compound & symmetry & case & functional & remark & result & expt. \\
\hline
Zr3TiO8 & Amm2 & - & SevenNet-l3i5 (machine-learned potential) & - & volume per atom 11.4 Å3/atom & - \\
CdCl2 & - & isolated sheet & DFT-HSE06 & - & theoretical E_gap 5.54 eV & - \\
Cd3Y2In3 & P-6m2 & - & PET-OMat-S (machine-learned potential) & - & min. optical phonon freq. at Γ (imag. as negative) -47.75 cm-1 & - \\
In2GaAlN4 & I-42m & - & GFN1-xTB (tight binding) & - & energy per atom referenced to the I-4 atomic arrangement 17.02 meV atom⁻¹ & - \\
GaP & - & sheet & LAK & - & electron affinity χ 3.56 eV & - \\
PtGe2 & P6/mmm & - & AM05 & doubtful: it includes the strain energy of another functional's geometry & formation enthalpy 0.22 eV atom⁻¹ & - \\
alpha-Li2O & - & at 1.5 GPa & DFT-r2SCAN & - & me* 0.51 m₀ & - \\
SnSe2 & - & isolated sheet, ε_biax = +2.4% in plane & revPBE & - & ionization energy 6.20 eV & - \\
KAgBr2 & P-3m1 & +0.75% equibiaxial strain in (0001) & HSE06@PBE & - & theoretical E_gap 3.57 eV & - \\
MgCdZnO3 & P21 & - & HSE06@PBE & - & theoretical E_gap 2.43 eV & - \\
Sc3Al2N5 & R-3m & +2.4% biaxial strain in the (0001) plane & DFT-PBE & - & a-axis length 3.160 Å; c-axis length 37.16 Å; mass density 4.012 g/cm^3; average nearest-neighbour interatomic distance 2.186 Å; d_min(Al–first shell) 2.146 Å; longest Al–neighbour distance in the first coordination sphere 2.147 Å & - \\
Ca2ZrSnO6 & P4/mmm & lattice parameters set to Sr2ZrSnO6 values & DFT-PBEsol & - & average nearest-neighbour interatomic distance 2.199 Å; mean bond length between the Ca site and its 12 nearest neighbours 2.893 Å & - \\
SnSi4C2Ge3 & Cm & +2% equibiaxial strain in (001) & DFT-PBEsol & - & density of states within about 0.2 eV of the Fermi energy 0.071 states/eV per atom; elastic strain energy 8.583 meV atom⁻¹; mean biaxial stress (tension positive) 3.856 GPa & - \\
ZrTaC2 & P4/mmm & +1.6% biaxial strain in (001), no Poisson relaxation & PET-MAD-S 1.6 (machine-learned potential) & - & elastic strain energy 11.31 meV atom⁻¹; mean biaxial stress (tension positive) 9.040 GPa & - \\
YScAl2O6 & P-3m1 & - & DFT-PBE & without LO-TO splitting & maximum zone-center phonon frequency (no LO-TO splitting) 792 cm-1 & - \\
WMoN2 & P-3m1 & +0.8% biaxial strain in the (0001) plane & DFT-PBE & - & theoretical E_gap 0.00 eV & - \\
Al6Sb5Bi & P-4m2 & - & PET-OMAD-S (machine-learned potential) & - & volume per atom 29.6 Å3/atom & - \\
Mn2AuNiSb2 & P-62m & - & PET-OMat-S (machine-learned potential) & - & formation enthalpy 0.12 eV atom⁻¹ & - \\
cubic ZrN & - & uniaxial strain ∥ [001]: +1.5% & AM05 & - & volume per atom 11.9 Å3/atom & unstrained ZrN (Fm-3m): volume = 11.99 Å³/atom (diffraction) \\
Ga3Li & Pm-3m & -0.8% biaxial strain in the (111) plane & DFT-PBE & - & volume per atom 16.9 Å3/atom & - \\
Sc2Pt8GaSb & R3m & - & PET-OMAD-S (machine-learned potential) & - & volume per atom 17.4 Å3/atom & - \\
HfTa3C2As2 & P3m1 & - & r2SCAN+rVV10 & - & density of states within about 0.2 eV of the Fermi energy 0.727 states/eV per atom & - \\
TlO4F & F-43m & - & DFT-PBE & - & volume per atom 16.8 Å3/atom & - \\
LiCaAgAl & F-43m & at 2.5 GPa & DFT-PBEsol & - & volume per atom 18.4 Å3/atom & - \\